Computed values

## SnZnS₂ in R3m, nanosheet, 4 layers
PBE0@PBE results
theoretical energy band gap: 1.57 eV

## Heusler TiRu₂Al(1 1 0) surface, 4.3 Å film
r2SCAN+SOC results
theoretical energy band gap: 0.00 eV

## Al2PAs in R3m, (11-20) surface, 5.9 Å film
HSE03 results
theoretical energy band gap: 0.75 eV

## FeB-type TiSi(1 0 0) surface in Pnma, 9.7 Å film
PBE+D2 results
theoretical energy band gap: 0.00 eV
expt.: bulk TiSi (Pnma): band gap = 0 eV (metallic, no gap)

## InGa₃AsPSb₂(0 1 0) surface in Cm, 6.3 Å film
DFT (r2SCAN) results
theoretical energy band gap: 0.35 eV

## In₂GaSe₂S in Cm, nanosheet, 1 layer
HSE06@PBE results
theoretical energy band gap: 2.32 eV

## Al2GaP2As in P3m1, (11-20) surface, 7.8 Å film
DFT (LDA) results
theoretical energy band gap: 1.15 eV

## C in Fd3̄m
GW (G0W0 from PBE) results
theoretical energy band gap: 5.41 eV
expt.: band gap = 5.4 eV (diamond, 298 K)

## ZrTiO₄, slab cut parallel to the (100) plane, about 10 Å thick, with S for the outermost O
DFT (r2SCAN) results
theoretical energy band gap: 2.73 eV

## Sc₂BC₂ in Fmmm
DFT (LDA) results
theoretical energy band gap: 0.00 eV

## TiCrH(1 1 0) surface in Amm2, 6.2 Å film
DFT-PBEsol results
remark: doubtful
theoretical energy band gap: 0.00 eV

## Ga₄Te₂SeS in Cm, nanosheet, 2 layers
HSE06@PBE results
theoretical energy band gap: 1.73 eV

## Ge₄NF₄Cl in Cm, nanosheet, 1 layer
HSE06@PBE results
theoretical energy band gap: 4.11 eV

## trigonal Te in P3121
HSEsol results
theoretical energy band gap: 0.52 eV
expt.: band gap = 0.34 eV (crystalline Te)

## AuBiAsCl in R3m, nanosheet, 2 layers
vdW-DF-C09 results
theoretical energy band gap: 0.00 eV

## MgZn₃O₄ in Pm3̄m
DFT (r2SCAN) results
theoretical energy band gap: 1.88 eV
expt.: MgZn3O4 (alloy, P63mc): band gap = 3.83 eV (film, optical absorption)